In5P3As2 (R3m) was studied in PET-MAD-S 1.6 (machine-learned potential), where its formation enthalpy equals -0.4 eV atom⁻¹. Within PBEsol, In2NP (R3m) is found to have a formation enthalpy of 0.1 eV atom⁻¹. Within LDA, ordered Sn0.25Si0.25Ge0.5 (R3m) (remark: doubtful: it includes the strain energy of another functional's geometry) is found to have a formation enthalpy of 0.1 eV atom⁻¹. Al2NP (P3m1) was studied in rSCAN (remark: doubtful: it includes the strain energy of another functional's geometry), where its formation enthalpy equals -0.8 eV atom⁻¹. Within PBEsol+D3(BJ), Li3Mg2 (C2/m) (remark: doubtful: it includes the strain energy of another functional's geometry) is found to have a formation enthalpy of 0.0 eV atom⁻¹. Within PBEsol, Ge2 N4 Si1 (I-42d) is found to have a formation enthalpy of -0.5 eV atom⁻¹. Within PBE, C1 Ge5 Si2 (P3m1) (remark: doubtful: it includes the strain energy of another functional's geometry) is found to have a formation enthalpy of 0.3 eV atom⁻¹. Within r2SCAN+rVV10, Co3 Ge2 (P-6m2) (remark: doubtful: it includes the strain energy of another functional's geometry) is found to have a formation enthalpy of 0.0 eV atom⁻¹. Al3 Ga1 In1 Sb5 (Cm) was studied in rev-vdW-DF2, where its formation enthalpy equals -0.2 eV atom⁻¹. Ta3S4 (C2/m) was studied in PBE, where its formation enthalpy equals -0.9 eV atom⁻¹. Fe1 S1 Te1 (Pmn21) was studied in revTPSS (remark: doubtful: it includes the strain energy of another functional's geometry), where its formation enthalpy equals -0.3 eV atom⁻¹. Within LDA, Fe2 Pd1 Pt1 (Cmmm) (remark: doubtful: it includes the strain energy of another functional's geometry) is found to have a formation enthalpy of -0.1 eV atom⁻¹. Nb1 O5 V1 (P2/m) was studied in LAK (remark: doubtful: it includes the strain energy of another functional's geometry), where its formation enthalpy equals -2.6 eV atom⁻¹. hexagonal GaTe (P63/mmc) was studied in MS2 (remark: doubtful: it includes the strain energy of another functional's geometry), where its formation enthalpy equals -0.3 eV atom⁻¹. As measured, GaTe (C2/m) has a formation enthalpy of -78.8 kJ/mol (298 K, calorimetry). Within PET-MAD-S 1.6 (machine-learned potential), Mo1 Nb1 Re1 S8 W1 (Pmm2) (remark: doubtful: it includes the strain energy of another functional's geometry) is found to have a formation enthalpy of -0.9 eV atom⁻¹. Sc2AlIn3N6 (P2/m) was studied in PET-OMat-S (machine-learned potential), where its formation enthalpy equals -0.6 eV atom⁻¹. Within PBE+D3(BJ), a two-dimensional structure of Pd1 S6 W1 Zr1 (Cm) (layer count 1) is found to have a formation enthalpy of -0.8 eV atom⁻¹. Within SevenNet-l3i5 (machine-learned potential), Pb1 Si5 Sn2 (Pm) is found to have a formation enthalpy of 0.3 eV atom⁻¹. ordered Cs0.5Rb0.5Cl (P4/mmm) was studied in PBE+D3(BJ) (remark: doubtful: it includes the strain energy of another functional's geometry), where its formation enthalpy equals -2.1 eV atom⁻¹. Within PET-MAD-S 1.6 (machine-learned potential), Hg1 Mg1 Te3 Zn1 (P3m1) is found to have a formation enthalpy of -0.6 eV atom⁻¹. Within PBE, YNi5 (P6/mmm) is found to have a formation enthalpy of -0.3 eV atom⁻¹. As measured, YNi5 (P6/mmm) has a formation enthalpy of -204.6 kJ/mol (298 K, experimental value quoted from Pasturel et al.). Within LDA, Hf1 Se4 Ta1 (P2/m) is found to have a formation enthalpy of -1.1 eV atom⁻¹. Cd1 Sb1 (Pbca) was studied in LAK (remark: doubtful: it includes the strain energy of another functional's geometry), where its formation enthalpy equals -0.1 eV atom⁻¹. Experimentally, Cd1 Sb1 (Pbca) has a formation enthalpy of -15.1 kJ/mol (298 K). A two-dimensional structure of O4 Pb3 Sn1 (Pm) (layer count 1) was studied in vdW-DF-C09 (remark: doubtful: it includes the strain energy of another functional's geometry), where its formation enthalpy equals -1.2 eV atom⁻¹. Within PBE, Al7 P3 Sb4 (C2) is found to have a formation enthalpy of -0.3 eV atom⁻¹. Ge1 Si5 W3 (Fmm2) was studied in PW91 (remark: doubtful: it includes the strain energy of another functional's geometry), where its formation enthalpy equals -0.2 eV atom⁻¹. Al4AsP3O16 (I-4) was studied in PBE, where its formation enthalpy equals -2.5 eV atom⁻¹. Cu8 O2 S1 Se1 (F-43m) was studied in PBEsol, where its formation enthalpy equals -0.1 eV atom⁻¹. Within PW91, ordered Al0.5Ga1.5O3 (Pm) (remark: doubtful: it includes the strain energy of another functional's geometry) is found to have a formation enthalpy of -2.1 eV atom⁻¹. Cu2 Sb2 Se5 (P-3m1) was studied in PET-MAD-S 1.6 (machine-learned potential) (remark: doubtful: it includes the strain energy of another functional's geometry), where its formation enthalpy equals -0.2 eV atom⁻¹. Cd1 Hg3 Te6 Zn2 (P1) was studied in PBE+D3 (remark: doubtful: it includes the strain energy of another functional's geometry), where its formation enthalpy equals -0.3 eV atom⁻¹. Within revPBE, Pt3CuAl4 (R3) (remark: doubtful: it includes the strain energy of another functional's geometry) is found to have a formation enthalpy of -0.8 eV atom⁻¹.